DFT results

CsRbAu2Se2 (space group No. 38) by optB88-vdW => calculated E_gap 1.69 eV
Ti6Ga2C (space group No. 123), [001] axis strained uniaxially by +1% by DFT (PBEsol) => calculated E_gap 0.00 eV
ordered Sr0.5Ca0.5Si2 (space group No. 119) by DFT-LDA => calculated E_gap 0.00 eV
Sb2S2Te (space group No. 166) by HSE06+D3(BJ) => calculated E_gap 1.18 eV
CdZn3Se4 (space group R3m) by BLYP => calculated E_gap 0.65 eV [experimental value: CdZn3Se4 (alloy, F-43m): band gap 2.46 eV (film, 15 K, photoluminescence)]
Cs4AuCuAs2 (space group C2/m) by r2SCAN+D3(BJ)-ATM => calculated E_gap 1.08 eV
HgAs2 (space group No. 69) by HSE06 hybrid DFT => calculated E_gap 0.00 eV
BaYSe2F (space group No. 123), -3% biaxial strain parallel to (001) by DFT-LDA => calculated E_gap 1.31 eV